Calculated properties

Compound, Space group, System, Theory, Calculated bandgap [eV], measured
BN, P-6m2, "sheet, 2 layers", r2SCAN+rVV10, 5.1, "BN (P-6m2): optical gap 6.15 eV (nanostructure, 1 layer, 4 K, deep-UV reflectance contrast)"
Sn2Ge2H, -, "free-standing 2D crystal, H → Br in the outermost H layer", PBE+D3(BJ), 0.0, -
TiMoSi2 (titanium molybdenum silicide), Pmn21, -, r²SCAN, 0.0, -
yttrium orthoaluminate (YAlO3), R-3c, -, HSE06@PBE, 7.0, -